1. Pd2AuCuSn4 (P-31m): DFT-HSE06 (remark: doubtful: it includes the strain energy of another functional's geometry) enthalpy of formation -0.36 eV atom⁻¹
2. BiSb3Te6 (C2/c): DFT-PBEsol atomic volume 31.0 Å3/atom
3. U4ReOsAl6 (No. 164), uniaxial strain ∥ [0001]: +4.5%: MS-B86bl magnetization M 0.72 μ_B/atom
4. Cu2ZrS3 (No. 11): DFT-r2SCAN (remark: doubtful: it includes the strain energy of another functional's geometry) enthalpy of formation -0.97 eV atom⁻¹
5. BaSrGa4O8 (No. 1): DFT-HSE06 (remark: doubtful: it includes the strain energy of another functional's geometry) enthalpy of formation -2.34 eV atom⁻¹
6. IrGe (Pnma), at 6 GPa: DFT-PBEsol atomic volume 15.0 Å3/atom; vs measured: IrGe (Pnma) at ambient pressure: volume = 15.37 Å³/atom (diffraction)
7. neptunium tetrafluoride (No. 141): DFT-PBEsol atomic volume 15.6 Å3/atom
8. C7H5BrO2 (P21): r2SCAN+D3(BJ) (remark: doubtful) direction-averaged hole mass m_h (harmonic mean) 2.445 m0
9. Mn2Rh3Ge (No. 164), external pressure of 3 GPa: rVV10 atomic volume 14.1 Å3/atom
10. PbGe4Se5 (No. 71): DFT-HSE06 calculated energy band gap 0.25 eV
11. Pb4Ge3Sn (Amm2), at 1 GPa: DFT-r2SCAN atomic volume 32.7 Å3/atom
12. Ga5AlP4As2 (No. 8): DFT-PBEsol effective mass of electrons 0.12 m0
13. V12PbAs3 (Fm-3): PET-MAD-S 1.6 (machine-learned potential) longitudinal wave velocity of the polycrystalline aggregate 6.357 km s⁻¹, aggregate shear-wave velocity V_S 3.563 km s⁻¹, θ_D from the mean sound velocity 494.4 K
14. diiron silicide (No. 164), (0001)-plane biaxial strain: -1%: PBEsol+DMFT calculated energy band gap 0.00 eV
15. KFeSe2 (No. 15): SCAN calculated energy band gap 0.93 eV
16. LiNbFeSn (No. 216): optB86b-vdW effective mass of electrons 0.41 m0
17. Sr2LaNbO6 (No. 12): DFT-r2SCAN direction-averaged hole mass m_h (harmonic mean) 3.195 m0, G_Hill 47.33 GPa, Hill Young's modulus E_H 126.9 GPa, Poisson's ratio (Hill) 0.341, longitudinal wave velocity of the polycrystalline aggregate 5.968 km s⁻¹
18. La2Pt2Pd2P3 (I-4m2): DFT-r2SCAN DOS within ~0.2 eV of E_F 0.222 states/eV per atom
19. CoAg2Sn4 (C2/m), on the lattice of PdAg2Sn4: DFT-r2SCAN average nearest-neighbour interatomic distance 2.683 angstrom, mean bond length between the Co site and its 8 nearest neighbours 2.687 angstrom
20. K2NaBi (No. 194): DFT-r2SCAN enthalpy of formation -0.53 eV atom⁻¹
21. Pb3HgTe4 (No. 123): DFT (LDA) reflectivity at 589 nm 67.87 %, real refractive index (589 nm) 4.169, Im(ñ) at 589 nm 5.019, real refractive index (193 nm) 1.436, Im(ñ) at 193 nm 1.775
22. MnPd3Ag4 (Immm), no spin: DFT-r2SCAN atomic volume 15.6 Å3/atom
23. LaIrPb2 (Cmcm): r2SCAN+SOC (remark: doubtful: it includes the strain energy of another functional's geometry) enthalpy of formation -0.42 eV atom⁻¹
24. PbCd2STe2 (No. 44), (001)-plane biaxial strain: +1.5%: PET-OMAD-S (machine-learned potential) atomic volume 34.4 Å3/atom